Within WC, ordered Mg0.5Zn0.5O in #156 is found to have a volume of 12 Å3/atom. K2PdPbO4 in #119 was studied in DFT-PBEsol, where its density of states within about 0.2 eV of the Fermi energy equals 0.236 states/eV per atom. Within PET-OMat-S (machine-learned potential), LaCrAsS in P4/nmm is found to have a compression modulus of 42 GPa. BaC2 in #139 (keeping the SrC2 lattice) was studied in DFT-PBEsol, where its lowest zone-center optical phonon frequency (negative if imaginary) equals 59.98 1/cm, its mean clamped-ion dielectric constant equals 4.147 and its orientationally averaged refractive index in the long-wavelength limit equals 2.037. Within WC, FeCoB2 in #11 is found to have a calculated energy band gap of 0.0 eV. Within DFT-r2SCAN, ordered Ga0.75Al0.25As0.75Sb0.25 in #8 (ε_[001] = +1.6%, uniaxial) is found to have a calculated smallest direct gap of 0.677 eV. CoCu in #59 was studied in DFT-PBEsol, where its volume equals 11 Å3/atom. nevskite (BiSe) in #164 was studied in DFT (LDA), where its volume equals 28 Å3/atom. In the lab, BiSe (Fm-3m) shows a volume of 26.87 Å³/atom (diffraction). WReO6 in #51 (ε_[100] = +2%, uniaxial) was studied in PET-OMAD-S (machine-learned potential), where its E(ε) − E(0) equals 3.733 meV/atom and its uniaxial stress σ (positive in tension) equals 4.503 GPa. Within DFT-PBEsol, PtAl2 in #225 (keeping the PtIn2 lattice) is found to have a density of states within about 0.2 eV of the Fermi energy of 0.456 states/eV per atom and a Fermi velocity averaged over the Fermi surface of 9.244 10⁵ m/s. Within LDA (VWN), Pt2GeSi in P4/mmm (at 8 GPa) is found to have a density of states within about 0.2 eV of the Fermi energy of 0.482 states/eV per atom and a Fermi velocity averaged over the Fermi surface of 6.617 10⁵ m/s. Within MACE-MPA-0 (machine-learned potential), ordered Ge0.125Si0.875 in #146 is found to have a formation energy from the elements of 0.1 eV per atom.